Calculated properties

Q: What does PBE0@PBE give for AlBi₂GaO₆ (P6̄m2)?
A: The calculated smallest direct gap is 3.589 eV.

Q: What does DFT (r2SCAN) give for H₂Mg₂O₅Si (Imm2) (+2% equibiaxial strain in (001))?
A: The lattice constant a is 8.639 Å, the lattice constant b is 10.94 Å, the lattice constant c is 4.965 Å, the density is 2.246 g/cm³, the mean distance to the nearest neighbour is 1.467 Å and the shortest distance from Si to its first shell of neighbours is 1.621 Å.

Experiment gives Ge2SSe (alloy, Pnma) a band gap of 1.38 eV (polarised absorption and photoreflectance).
Task: estimate the DFT-PBE result for Ge₂SSe (C2/m).
Answer: calculated band gap 0.0 eV

Q: What does DFT-PBEsol give for a freestanding sheet of Hf₂S₅SeSn?
A: The electron affinity is 5.6 eV.

Task: estimate the DFT (LDA) result for NbSn₂ (Fddd) (under uniaxial strain of +1% in the [010] direction, other dimensions fixed).
Answer: mean distance to the nearest neighbour 2.861 Å, shortest distance from Nb to its first shell of neighbours 2.829 Å and longest distance from Nb to its first shell of neighbours 2.930 Å

Experimentally, Pt (Fm-3m) has a shear modulus of 61.2 GPa (fcc), a C12 of 250.7 GPa (single crystal, 300 K) and a C44 of 73.4 GPa (single crystal, 300 K, inelastic X-ray scattering).
Task: estimate the DFT-PBEsol result for face-centered cubic Pt.
Answer: density of states within about 0.2 eV of the Fermi level 1.787 states/eV per atom, mean Fermi velocity 4.305 10⁵ m/s, shear modulus (Hill average) 67.88 GPa, elastic constant C12 254.8 GPa and elastic constant C44 80.51 GPa

Task: estimate the GFN1-xTB (tight binding) result for MoPtS4 (P-3m1) (+2% uniaxial strain along [0001]).
Answer: calculated band gap 0.0 eV

Task: estimate the Stillinger-Weber (force field) result for CdHgZnSe3 (Cm).
Answer: bulk modulus 56 GPa